Benchmark for LiNi2P3O10 (P21/m)

Volume
- calculated, r2SCAN+U: 10.6 Å³/atom
- expt.: 10.55 Å³/atom (298 K, diffraction)